| Compound | Symmetry | System | Method | Remark | Result | lab value |
|---|---|---|---|---|---|---|
| TaNbGe | Pnma | - | rev-vdW-DF2 | doubtful: it includes the strain energy of another functional's geometry | formation energy from the elements -0.36 eV atom⁻¹ | - |
| tetragonal V₄SiSb₂(101) surface | I4/mcm, no. 140 | film thickness 4.2 Å | r2SCAN | - | surface energy γ 1.45 J/m² | - |
| orthorhombic Al₅NiRh₆(010) surface | Cmmm, no. 65 | film thickness 6.3 Å | PBEsol+SOC | - | WF 4.92 eV | - |
| MgPd2Au5 | Pbam | - | PBEsol | - | electronic density of states near the Fermi level (within about 0.4 eV) 0.284 states/eV per atom | - |
| orthorhombic ZnBaCl₄(001) surface | Pbcn, no. 60 | film thickness 6.8 Å | HSE06 | - | avg. NN distance r_NN 2.411 angstrom; film thickness measured between the outermost atomic centers 6.636 angstrom; minimum interatomic distance 2.238 angstrom | - |
| cubic AlGa₄CuO₈ | F4̄3m, no. 216 | V_O× defect (next to 1 Al and 3 Ga), 28-atom host supercell | r2SCAN | - | mean outward relaxation of the nearest neighbours around the defect -0.014 angstrom; maximum atomic displacement in the host lattice 0.121 angstrom | - |
| monoclinic ZnMgSi₂O₆(001) surface | C2/c, no. 15 | film thickness 5.0 Å | HSE06 | - | ionization potential (IP) 7.04 eV | - |
| cubic Ir₃Nb | Pm3̄m, no. 221 | Sb_Ir defect, 1/24 substitution | r2SCAN+SOC | - | ΔE_sub 2.06 eV | - |
| MnB₄ | - | (010)-oriented film, ca. 11 Å thick, outermost boron exchanged for carbon | PBEsol | - | avg. NN distance r_NN 1.717 angstrom; thickness d from the bottommost to the topmost atom 9.665 angstrom; nearest-neighbour separation between a substitutional atom and the host film 1.508 angstrom | - |
| tetragonal Nb₂Ta₃Hf₂C₇ | I4mm, no. 107 | - | MACE-MPA-0 (machine-learned potential) | - | formation energy from the elements -0.75 eV atom⁻¹ | - |
| tetragonal Au₂GdSi₂(100) surface | I4/mmm, no. 139 | film thickness 8.5 Å | HSE12s | - | WF 4.40 eV | - |
| Au6Ag5Sn | - | (010) film, about 9 Å thick ({11-20} on the underlying hexagonal axes), with Pd for the outermost Ag | HSE12 | doubtful | electronic density of states near the Fermi level (within about 0.2 eV) 0.252 states/eV per atom | - |
| tetragonal GeP(110) surface | - | film thickness 5.0 Å | r2SCAN+D3(BJ) | - | calculated energy band gap 0.00 eV | bulk GeP (C2/m): band gap 0.9 eV |
| TaWMo4Al2 | R-3m | (11-20) surface, 4.4 Å film | PBEsol | - | WF 4.52 eV | - |
| hexagonal TaTi₅ | P6̄2m, no. 189 | - | HSE06 | - | electronic density of states near the Fermi level (within about 0.2 eV) 0.930 states/eV per atom | - |
| monoclinic HgCaO₂ | C2/m, no. 12 | - | r2SCAN | - | V/N 17.2 Å³ per atom | - |
| hexagonal ZnPtSr(101̄0) surface | P6̄2m, no. 189 | film thickness 12.5 Å | r2SCAN | - | WF 2.28 eV | - |
| trigonal SnYCsCl₆(112̄0) surface | P312, no. 149 | film thickness 7.2 Å | HSE12s | - | ionization potential (IP) 7.36 eV | - |
| orthorhombic VLiF₄ | Cmmm, no. 65 | Fᵢ× defect, pure-element reservoirs, 24-atom supercell | r2SCAN | doubtful: it includes the strain energy of another functional's geometry | formation energy -1.19 eV | - |
| tetragonal Ba₂As(100) surface | I4/mmm, no. 139 | film thickness 4.9 Å | HSEsol | doubtful: it includes the strain energy of another functional's geometry | surface energy γ 0.24 J/m² | - |
| orthorhombic CdMgS₂(100) surface | Pna2₁, no. 33 | film thickness 7.1 Å | SCAN | doubtful: it includes the strain energy of another functional's geometry | surface energy γ 0.52 J/m² | - |
| orthorhombic CdMgSTe | Pmm2, no. 25 | Sb_Te defect, 1/8 substitution | HSE06 | - | calculated energy separation between the highest filled and lowest empty states 0.817 eV; net spin magnetic moment per cell 1 Bohr magnetons; largest on-site spin moment 0.308 Bohr magnetons | - |
| tetragonal Pd₄LaSr₃ | P4/mmm, no. 123 | V_Sr× defect (8-fold site), 32-atom host supercell | vdW-DF2 | - | electronic density of states near the Fermi level (within about 0.4 eV) 0.394 states/eV per atom | - |
| monoclinic Pt₃TiS₃TeSe₄ | Cm, no. 8 | - | rev-vdW-DF2 | - | V/N 21.1 Å³ per atom | - |
| rhombohedral Zr₄LaSe₈ | R3̄m, no. 166 | W_Zr defect (site 2 of 2), 1/16 substitution | r2SCAN | - | electronic density of states near the Fermi level (within about 0.4 eV) 0.382 states/eV per atom | - |
| hexagonal Zn₂CdS₃ | P6₃mc, no. 186 | Mg_Zn defect (site 2 of 2), 1/16 substitution | PBEsol | - | ΔE_sub -1.20 eV | - |
| trigonal SnHf₃S₄Se₄ | P3m1, no. 156 | Br_S defect (site 2 of 4), 1/12 substitution | DD-r2SCANH | - | calculated widest gap in the density of states around E_F 1.009 eV; calculated energy separation between the highest filled and lowest empty states 0.000 eV | - |
| rhombohedral V₂O₃ | - | Br_O defect, 1/24 substitution | r2SCAN+D3(BJ) | - | electronic density of states near the Fermi level (within about 0.4 eV) 0.445 states/eV per atom; electron spin polarization in an energy window around E_F 99.06 %; net spin magnetic moment per cell 33 Bohr magnetons; largest on-site spin moment 1.757 Bohr magnetons | - |
| trigonal TiHfAsP | P3̄m1, no. 164 | - | r2SCAN | - | a-axis lattice constant 3.640 angstrom; lattice parameter c 12.21 angstrom | - |
| rhombohedral RhZnF₆ | R3̄, no. 148 | - | PBEsol | - | V/N 12.3 Å³ per atom | - |
| B19 RhMo(100) surface | - | film thickness 8.8 Å | HSE06 | doubtful: it includes the strain energy of another functional's geometry | surface energy γ 2.50 J/m² | - |
| cubic Ru₂TiSi | Fm3̄m, no. 225 | - | optB88-vdW | - | electronic density of states near the Fermi level (within about 0.2 eV) 0.025 states/eV per atom | - |